V-Pt compound V₂Pt₃ [I4/mmm, No. 139], element: Pt | PET-OMat, harmonic (on a structure that the potential relaxed and DFT didn't) | lowest Γ-point optical phonon frequency from a machine-learned potential (negative if imaginary) 67 cm-1 | ω_max(Γ) (MLIP, no LO-TO splitting) 284 cm-1 | MLIP-predicted frequency of the softest cell-doubling mode (negative for an unstable mode) 36 cm-1 | most negative phonon frequency (MLIP, 0 if no imaginary modes) 0 cm-1 | maximum phonon frequency (machine-learning potential) 291 cm-1 | average vibrational frequency calculated with a machine-learned force field 160 cm-1
Bi2OClF3 [P-1] | r2SCAN+rVV10 | atomic volume 16 Å3/atom
Mg2MnH7 [C2/c] | GGA-PBE | formation energy per atom -0.2 eV atom⁻¹
EuO₃P [C2/m, No. 12] | a learned potential, which relaxed it where DFT didn't | V (MLIP-relaxed) 17.17 Å3/atom | formation energy ΔEf predicted by a machine-learned interatomic potential (MLIP) for its own relaxed structure -2.936 eV atom⁻¹ | ML-potential energy above competing phases at the potential's own optimised structure 161 meV/atom
NaCuF3 [Pnma] | r²SCAN | maximum magnetic moment on an individual atom 0.75 μB | volume magnetization μ0M 0.00 T | energy change from FM to the most stable non-FM ordering -25 meV per magnetic atom
F₆H₆MnO₂ [P321, No. 150] | r2SCAN+rVV10 | calculated direct gap Eg^dir 3.74 eV
LiMnVF₆ (lithium manganese vanadium fluoride) [P4₂nm, No. 102] | r²SCAN | atomic volume 12 Å3/atom [experiment: volume 11.72 Å³/atom (293 K, diffraction)]
CaTh₃O₆ (calcium thorium oxide) [R3̄m, No. 166] | r²SCAN | crystal density 7.98 g/cm^3 | atomization energy per atom 7.43 eV atom⁻¹
B₂FeO₄ [I4̄, No. 82] | r2SCAN+U | modulus of rigidity 76.1 GPa | elastic modulus (E) 201 GPa
Lu-Mn-Co compound LuMnCo₄ [P6/mmm, No. 191], double counting: fixed, kelvin: 600 | PBEsol+DMFT at 600 K with a fixed double counting, paramagnetic | band gap of the paramagnetic state from DMFT 0.0 eV | max. long-lived local moment mz (DMFT, PM phase) 3.0 μB | largest DMFT instantaneous local moment m_inst along the spin quantisation axis 3.30 μB
Lu3GaO6 [R-3] | HSE | formation energy per atom -3.2 eV atom⁻¹
NaPd2H5 [Cmmm] | r²SCAN | crystal density 5.58 g/cm^3 | signed distance to the hull of all other phases (positive above) 45 meV/atom | atomization energy per atom 2.78 eV atom⁻¹ | density of states at the Fermi energy 0.14 per eV per atom
KMg₂InCl₆ (potassium magnesium indium chloride) [Pmn2₁, No. 31] | the Bethe-Salpeter equation (on r2SCAN's bands) | S1 exciton binding energy (BSE) 0.730 eV | splitting between the lowest singlet and the lowest bright exciton 0.000 meV | splitting between the lowest singlet and the first non-dark singlet 0.000 meV | first bright exciton's total oscillator strength 1.67 per nm³ | polarization-maximized oscillator strength of the lowest bright excitonic transition 5.0 per nm³ | exciton singlet–triplet splitting 1179.8 meV
K₄BeP₂ (potassium beryllium phosphide) [R3̄m, No. 166], gap: HSE06, wavelength: 589, thickness: 500 | r²SCAN | calculated EP at the smallest direct gap 0.00 eV
BaPb2F6 [P-3m1] | r²SCAN | bulk elastic modulus 71 GPa
Cm2NiRu3 [R-3m] | r²SCAN (remark: the magnetic order is undecided) | maximum magnetic moment on an individual atom 6.88 μB | volume magnetization μ0M 1.46 T | magnitude of the spin polarization at the Fermi level 14 % | energy change from FM to the most stable non-FM ordering 3 meV per magnetic atom
BF₅Na₂ [P2/c, No. 13] | r²SCAN | atomic volume 14 Å3/atom
LiSr2AlGe2 [Pmmn] | r²SCAN | atomic volume 25 Å3/atom
Br₃Cl₂Ho₅O₅ [P4/n, No. 85] | r²SCAN | crystal density 6.23 g/cm^3 | signed distance to the hull of all other phases (positive above) 24 meV/atom
BaZnS₂ (barium zinc sulfide) [P3₁21, No. 152] | G0W0 with spin-orbit coupling | calculated band-gap energy 4.3 eV
Li6PdBr6Cl2 [I4/mmm] | r²SCAN | calculated direct gap Eg^dir 0.85 eV
ClHfLu₂N₃ [P6̄m2, No. 187] | DD-r2SCANH with spin-orbit coupling | calculated band-gap energy 2.6 eV
Br₄C₃GeLi₂ [P3m1, No. 156] | r2SCAN+rVV10 | magnetic moment 0.0 μB/atom
TiSn₂O₄ (titanium tin oxide) [P4₂/mbc, No. 135] | r²SCAN | r2SCAN electronic dielectric constant 6.60